| Formula | Symmetry | Case | Theory | Remark | Result | experiment |
|---|---|---|---|---|---|---|
| Al5P3As2 | Imm2 | - | PBEsol | - | ΔH_f -0.5 eV atom⁻¹ | - |
| BaCu2O2 | I41/amd | - | mBJ | - | theoretical E_g^dir 1.620 eV | - |
| BaAl4 | I4/mmm | biaxially strained by +1.5% in the (001) plane | r2SCAN | - | volume 24 Å^3/atom | - |
| TiMoN | C2 | - | r2SCAN | - | density of electronic states g(E) within roughly 0.4 eV on either side of the Fermi level 0.541 states/eV per atom; energy relative to the Imma ordering -5.039 meV/atom | - |
| TiGeO4 | Pnc2 | same cell size and shape as SnGeO4 | HSE03 | - | theoretical E_g^dir 3.664 eV | - |
| HfZr5N6 | C2/m | - | r2SCAN | - | density of electronic states g(E) within roughly 0.4 eV on either side of the Fermi level 0.309 states/eV per atom | - |
| MgZn4O5 | R-3m | +2.25% shear strain between [0001] and [11-20] | PBE | - | conduction-band effective mass 0.20 m_0 | - |
| Pt2NiAg2Cu7 | Pmmm | - | EAM (force field) | - | modulus of rigidity (Hill average) 33.21 GPa; Hill-averaged Young's modulus 90.32 GPa; ν_VRH 0.360; longitudinal sound velocity v_l (polycrystalline) 3.575 km/s; speed of sound (shear waves, polycrystal) 1.673 km/s; Debye temperature derived from elastic moduli 238.9 K | - |
| B20 manganese monosilicide | P213 | - | LDA | - | volume 11 Å^3/atom | volume 11.84 Å³/atom (diffraction) |
| SnSi2Ge3 | P3m1 | -2% uniaxial strain parallel to [0001] | SevenNet-l3i5 (machine-learned potential) | - | volume 24 Å^3/atom | - |
| MnCdZn2O4 | P3m1 | - | PET-OMat-S (machine-learned potential) | - | modulus of rigidity (Hill average) 31.94 GPa; Hill-averaged Young's modulus 87.26 GPa; second-order elastic constant C11 149.4 GPa; second-order elastic constant C12 83.73 GPa; second-order elastic constant C13 84.81 GPa; second-order elastic constant C33 173.5 GPa | - |
| thorium monosilicide | P63/mmc | starting from the NiAs-type structure | r2SCAN+SOC | - | ΔH_f -0.4 eV atom⁻¹ | ThSi (Pnma): formation enthalpy -126 kJ/mol (298 K) |
| ordered W0.75Mo0.25S2 | Imm2 | - | PET-OMAD-S+D3(BJ) (machine-learned potential) | - | volume 16 Å^3/atom | - |
| Pb3Sn2Se2Te3 | I4mm | +3% uniaxial strain parallel to [110] | PET-MAD-S 1.6 (machine-learned potential) | - | elastic strain energy 6.613 meV/atom; uniaxial stress (tension positive) 2.428 GPa | - |
| AuAlO2 | I4mm | at 8 gigapascals | PBE+D3(BJ) | - | volume 13 Å^3/atom | - |
| aluminum nitride | P-6m2 | - | rev-vdW-DF2 | - | min. optical phonon freq. at Γ (imag. as negative) -257.0 cm⁻¹ | - |
| SnSi4C5 | R3m | - | TPSS | - | theoretical E_g^dir 1.933 eV | - |
| Hf2Ag | I4/mmm | biaxially strained by +3% in the (001) plane | r2SCAN | - | density of electronic states g(E) within roughly 0.2 eV on either side of the Fermi level 0.391 states/eV per atom; mean carrier speed at the Fermi energy 4.339 10⁵ m/s; elastic strain energy 15.22 meV/atom; average of the two in-plane principal stresses (tension taken as positive) 3.912 GPa | - |
| CaRu2TiO6 | R32 | - | MACE-MPA-0 (machine-learned potential) | - | min. optical phonon freq. at Γ (imag. as negative) -299.6 cm⁻¹ | - |
| IrCoNiSi6 | Imm2 | - | MS2 | doubtful: it includes the strain energy of another functional's geometry | ΔH_f -0.3 eV atom⁻¹ | - |
| Pd5Al3 | Pbam | biaxially strained by +1.5% in the (010) plane | PBE | - | density of electronic states g(E) within roughly 0.4 eV on either side of the Fermi level 0.329 states/eV per atom | - |
| LiBGeO4 | I-4 | under +4.5% shear between [110] and [001] | PBEsol | - | theoretical E_g^dir 4.792 eV | - |
| Co2Ir | I4/mmm | - | SCAN | - | total magnetic moment per atom 0.0 μB/atom | - |
| ordered Pd2Ge0.75Si0.25 | P-6m2 | - | r2SCAN | - | ΔH_f -0.4 eV atom⁻¹ | - |
| GeSi3O8 | C2 | +2% biaxial strain in the (001) plane | mBJ | - | conduction-band effective mass 0.87 m_0 | - |
| Mo | Im-3m | - | PBE | - | lattice parameter a 3.158 Å; density ρ 10.12 g/cc; avg. NN distance r_NN 2.735 Å | a = 3.15 Å, density 10220 kg/m³ (>99% pure) |
| LiPd2Sb | Fm-3m | - | PBE | - | volume 16 Å^3/atom | - |
| Sc2GaAl2Sb5 | Cc | - | LAK | doubtful: it includes the strain energy of another functional's geometry | energy relative to the Imm2 ordering 2.528 meV/atom | - |
| Mg6S4TeSe | R3 | - | PBE+D3 | - | hole eff. mass (directional harmonic avg.) 0.751 m_0 | - |
| SrCaZr2O6 | Imm2 | - | r2SCAN | - | theoretical E_g^dir 4.298 eV | - |
| SrPbTi2O6 | Pmm2 | biaxially strained by +0.8% in the (100) plane | PBEsol | - | min. optical phonon freq. at Γ (imag. as negative) 65.05 cm⁻¹; average ε_∞ 6.607; n_avg (long-wavelength limit, mean over directions) 2.570 | Pb0.5Sr0.5TiO3 (alloy): refractive index 2.27 (film, at 532 nm) |
| Y2HfSiO7 | Cm | +0.5% uniaxial strain along [001] | MACE-MPA-0 (machine-learned potential) | - | volume 15 Å^3/atom | - |